DFT results

Crystal  Symmetry  Case  experimental value  Functional  Volume [Å³ per atom]
ordered Sr$_{0.25}$Ca$_{0.75}$O  No. 221  +1% equibiaxial strain in (001)  -  PBEsol+D3(BJ)  14.3
SrBi$_2$O$_6$  No. 162  +1.5% equibiaxial strain in (10$\bar{1}$0)  unstrained SrBi2O6 (P-31m): volume 15.77 Å³/atom (diffraction)  GGA-PBEsol  16.2
CaHfGeO$_5$  No. 15  +3% equibiaxial strain in (001)  -  r2SCAN meta-GGA  13.8
CaI$_2$  No. 136  -  -  DFT-LDA  39.6
CaAg$_2$In  No. 225  -  -  GGA-PBEsol  20.8
Nb$_6$PdRh  No. 200  -  -  optPBE-vdW  17.4
WTa3  Immm  -  -  r2SCAN+SOC  17.4
delta′-Ti$_2$N  -  -  volume 12.58 Å³/atom (diffraction)  HSE06 hybrid DFT  12.4
Pb$_2$CdSe$_2$Te  No. 164  -  -  rSCAN  28.7
ZrTaGa  No. 129  -  -  TM  18.7
Mg2SiO4  Cmc21  at 10 GPa  Mg2SiO4 (Pnma) at ambient pressure: volume 10.34 Å³/atom (diffraction)  GGA-PBEsol  8.3
BaGaAlSe$_4$  No. 125  +1.5% equibiaxial strain in (001)  -  rVV10  30.2